{"formula": "Ca4Ni", "sg": "Pm-3m, #221", "xc": "r2SCAN-L", "atomic volume [A^3/atom]": 34.1}
{"formula": "GaB2P3", "sg": "P3m1, #156", "xc": "HSE", "atomic volume [A^3/atom]": 14.3}
{"formula": "D022 MoNi3", "xc": "rSCAN", "atomic volume [A^3/atom]": 11.5, "observed": "MoNi3 (Pmmn): volume = 11.90 Å³/atom (diffraction)"}
{"formula": "Ba2SrCa7Mg2", "sg": "I4mm, #107", "xc": "PET-OMat-S (machine-learned potential)", "atomic volume [A^3/atom]": 42.9}
{"formula": "TlBiF6", "sg": "R-3m, #166", "xc": "GGA-PBEsol", "atomic volume [A^3/atom]": 17.5}
{"formula": "MgCuP", "sg": "P63mc, #186", "xc": "DFT-LDA", "atomic volume [A^3/atom]": 14.4}
{"formula": "HfTiAg", "sg": "P4/nmm, #129", "xc": "optB88-vdW", "atomic volume [A^3/atom]": 18.7}
{"formula": "Sr2TeI2", "sg": "P-3m1, #164", "case": "+2% biaxial strain in the (0001) plane", "xc": "r2SCAN+rVV10", "atomic volume [A^3/atom]": 43.0}
{"formula": "MnNi2CuN", "sg": "P4/mmm, #123", "xc": "r²SCAN", "remark": "not the ground state", "atomic volume [A^3/atom]": 10.8}
{"formula": "YSi2", "sg": "P6/mmm", "xc": "MS2", "atomic volume [A^3/atom]": 18.8, "observed": "volume = 17.53 Å³/atom (diffraction)"}
{"formula": "Zr3Pd2Zn", "sg": "P4mm, #99", "xc": "r²SCAN", "atomic volume [A^3/atom]": 18.5}
{"formula": "Sr2AgMg", "sg": "Amm2, #38", "xc": "HSE", "atomic volume [A^3/atom]": 36.4}
{"formula": "Ag2ZnSiO4", "sg": "Pc, #7", "case": "+0.5% uniaxial strain along [001]", "xc": "r2SCAN+D3(BJ)-ATM", "atomic volume [A^3/atom]": 12.9, "observed": "unstrained Ag2ZnSiO4 (Pc): volume = 12.98 Å³/atom (diffraction)"}
{"formula": "Al3NAs2", "sg": "I-4m2, #119", "case": "at 12 GPa", "xc": "GGA-PBEsol", "atomic volume [A^3/atom]": 15.9}
{"formula": "Ti4NiPd", "sg": "P4/mmm, #123", "xc": "r2SCAN+rVV10", "atomic volume [A^3/atom]": 15.1}
{"formula": "CdHgZn5Te7", "sg": "R3m", "xc": "MACE-MPA-0+D3(BJ) (machine-learned potential)", "atomic volume [A^3/atom]": 30.4}